First-principles data

1. Pt5Al3 intermetallic in #55, -1.2% equibiaxial strain in (001): DFT (PBE) N(E) within ~0.4 eV of EF 0.280 states/eV per atom
2. lanthanum orthotantalate (LaTaO4) in #119, +0.5% uniaxial deformation along [110]: optB88-vdW atomic volume 16.5 Å3/atom; vs experimental value: unstrained LaTaO4 (Cmc21): volume = 13.70 Å³/atom (diffraction)
3. Mo4S5Se3 in #6, ordered, space group Pm, 35% unlike pairs: PBE+D3(BJ) heat of formation -0.89 eV atom⁻¹
4. zinc germanium dinitride (ZnGeN2) in #160, at p = 7.5 GPa: PET-OMat-S (machine-learned potential) (remark: without LO-TO splitting) maximum zone-center phonon frequency (no LO-TO splitting) 767 cm-1; vs experimental value: ZnGeN2 (Pna21) at ambient pressure: highest zone-centre phonon = 785.9 cm⁻¹ (single crystal, polarized micro-Raman)